Calculated properties

Q: What does HISS+SOC give for a sheet of Y2OBr2 [C2/m] (2 layers)?
A: The calculated band gap is 0.49 eV.

Q: What does HSEsol give for Mg2HgZnS4 (11-20) [P3m1] (film 6.0 angstroms in thickness)?
A: The calculated band gap is 3.14 eV.

Task: estimate the BLYP result for Sr3SSe2 [Immm].
Answer: calculated band gap 2.38 eV

Task: estimate the HSE result for CoRuCu16 [C2/m].
Answer: calculated band gap 0.00 eV

Q: What does r²SCAN give for the (010) surface of HfPdSi2 [Pmc21] (13.9 Å film)?
A: The calculated band gap is 0.00 eV.

Q: What does DFT-LDA give for a slab cut parallel to the (11-20) plane of K2CuCoH6 (with a thickness of about 11 Å, orientation given in the ordered crystal's own axes)?
A: The calculated band gap is 0.95 eV.

Task: estimate the r²SCAN-L result for a two-dimensional (2D) nanosheet of TaMo3Se8 [Pm] (2 monolayers).
Answer: calculated band gap 0.00 eV

Task: estimate the GGA-PBEsol result for the (11-20) surface of RbMoTeO6 [P312] (8.0 Å film).
Answer: calculated band gap 0.00 eV

Q: What does PBEsol+DMFT give for Ba2Ag2CoO2Se2 (100) [I4/mmm] (film 6.0 angstroms in thickness)?
A: The calculated band gap is 0.00 eV.
In the lab, bulk Ba2Ag2CoO2Se2 (I4/mmm) shows a band gap of 1.49 eV (optical).

Q: What does r²SCAN give for TiSiC2 [Pmc2_1]?
A: The calculated band gap is 0.78 eV.

Task: estimate the HISS result for BeZnTe2 (010) [Cm] (film 10.3 angstroms in thickness).
Answer: calculated band gap 2.76 eV

Q: What does TM give for YPtPdIn (110) [F-43m] (film 11.8 angstroms in thickness)?
A: The calculated band gap is 0.00 eV.

Task: estimate the r²SCAN-L result for Sb6Se4S2Te3 [P-1].
Answer: calculated band gap 0.85 eV

Q: What does HSE give for ZrRu2Si2 (100) [I4/mmm] (film 6.1 angstroms in thickness)?
A: The calculated band gap is 0.00 eV.

Task: estimate the DFT-LDA result for Ti5CuNi2 [I4/mmm].
Answer: calculated band gap 0.00 eV

Q: What does DD-PBE0 give for GaBN2 [Amm2]?
A: The calculated band gap is 4.20 eV.